* Zr2W2C3 [R-3m], (11-20) surface, 4.7 Å film: HSE12s (remark: doubtful: it includes the strain energy of another functional's geometry) surface energy 3.3 J/m2
* CoPSe [P21/c]: r2SCAN formation energy -0.5 eV/atom
* G-phase Al12Mn, Mn-site Fe (FeMn), 1/4 substitution: HISS density of states within about 0.4 eV of the Fermi level 0.208 states/eV per atom
* BiMgBaF (100) surface [P4/nmm], 7.0 Å slab: PBEsol+D3 calculated band gap 0.6 eV [experiment: bulk BiMgBaF (LaOAgS-type (1111) tetragonal, P4/nmm): band gap = 0.9 eV (powder, diffuse reflectance)]
* AlLuO3 [Imma], Al-site Cd (CdAl), 1/8 substitution: r2SCAN lattice constant a 5.207 Å, lattice constant b 7.641 Å, lattice constant c 5.216 Å, mean distance from the doped site to its 6 nearest neighbours 2.138 Å, change in volume per atom 4.612 %
* ordered In0.8Al0.2P0.2Sb0.8 [I-4m2]: HSE06 volume 32 Å³/atom
* SrPo (001) surface [Fm-3m], 16.9 Å slab: HISS+SOC (remark: doubtful: it includes the strain energy of another functional's geometry) surface energy 0.3 J/m2
* MgCa4Sr [P4/mmm]: r2SCAN+SOC (remark: doubtful: it includes the strain energy of another functional's geometry) formation energy 0.0 eV/atom
* GaCr2C MAX phase: HSE03 density of states within about 0.4 eV of the Fermi level 0.428 states/eV per atom
* PuTe2 [P4/nmm], (101) surface, 7.8 Å film: r2SCAN (remark: doubtful: it includes the strain energy of another functional's geometry) surface energy 0.5 J/m2
* Pd2PtCo3 (100) surface [C2/m], 16.4 Å slab: r2SCAN+rVV10 density of states within about 0.2 eV of the Fermi level 0.889 states/eV per atom, spin polarisation near the Fermi level -70.26 %, largest spin moment on one atom 2.200 μB
* In6Pd6Ca [C2/m], neutral missing Pd atom (VPd) (site 1 of 2), 26 atoms/cell: vdW-DF3-opt2 density of states within about 0.4 eV of the Fermi level 0.473 states/eV per atom
* W3Nb [Fm-3m], neutral Nb-on-W antisite defect (NbW) (next to 4 Nb and 4 W), supercell of 32 atoms, under tungsten-rich conditions: AM05 (remark: doubtful: it includes the strain energy of another functional's geometry) formation energy 0.2 eV
* AgYSSe (100) surface [P21], 12.5 Å slab: N12-SX electron affinity 3.1 eV
* BaAg3Sb2 [C2/m], (100) surface, 7.9 Å film: r2SCAN+SOC work function 3.5 eV
* Fr2SnI4 [I4/mmm], (100) surface, 12.3 Å film: HSE06 calculated smallest direct gap 1.831 eV
* NbPbF6 [Fm-3m]: PET-MAD-S 1.6 (machine-learned potential) lowest optical phonon at the zone centre (negative if imaginary) -52.43 cm⁻¹
* Zr2HfO [Pnna]: r2SCAN+D3(BJ) density of states within about 0.4 eV of the Fermi level 0.490 states/eV per atom
* TlCl (110) surface [Fm-3m], 11.2 Å slab: HSE06 calculated band gap 3.0 eV [experiment: bulk TlCl (cubic, Pm-3m): band gap = 3.2 eV]
* Al2Cu3Ag2 [C2/m]: r2SCAN formation energy -0.1 eV/atom
* ZrTaSn2Se8 [P2/m]: r2SCAN+D3(BJ) lattice constant a 9.092 Å, lattice constant b 3.720 Å, lattice constant c 9.148 Å
* Mo2Ti3WC6 [C2/m]: vdW-DF2 (remark: doubtful: it includes the strain energy of another functional's geometry) formation energy -0.4 eV/atom
* ordered Hf0.25Zr0.75S1.5Se0.5 [P2/m], Zr-site Ta (TaZr) (site 3 of 3), 1/6 substitution: r2SCAN+D3(BJ)-ATM (remark: doubtful: the moment doesn't fit the electron count, so bands are partly filled on this k-mesh) net spin moment of the cell 0.556 μB, largest spin moment on one atom 0.247 μB
* MgSc2ZrO [P4/mmm], neutral Zr vacancy, 40-atom cell, from the pure elements: BLYP (remark: doubtful: it includes the strain energy of another functional's geometry) formation energy 0.8 eV
* CdFr2Se2 [Ibam], neutral interstitial H (H_i), vs. pure elements, 30 atoms/cell: r2SCAN formation energy 2.1 eV
* Au8CdCu5Zn2 [Cm], close pair: PET-MAD-S 1.6 (machine-learned potential) interaction energy of the pair (negative for attraction) -0.146 eV
* CuSc3O [Cmcm], neutral missing Cu atom (VCu), 30 atoms/cell: PBEsol density of states within about 0.4 eV of the Fermi level 0.847 states/eV per atom
* Ga6Co5 [Immm]: MACE-MPA-0 (machine-learned potential) lowest optical phonon at the zone centre (negative if imaginary) 106.0 cm⁻¹
* Be4B [P4/nmm]: PBEsol density of states within about 0.4 eV of the Fermi level 0.085 states/eV per atom
* FeCaO2Cl [C2/m], neutral missing Fe atom (VFe), vs. pure elements, 30 atoms/cell: GAM (remark: not the ground state; doubtful: it includes the strain energy of another functional's geometry) formation energy 3.8 eV
* Pd2ZrSi2 [I4/mmm]: LDA density of states within about 0.4 eV of the Fermi level 0.513 states/eV per atom
* CuMgSb (10-10) surface [P63mc], 15.0 Å slab: r2SCAN surface energy 0.9 J/m2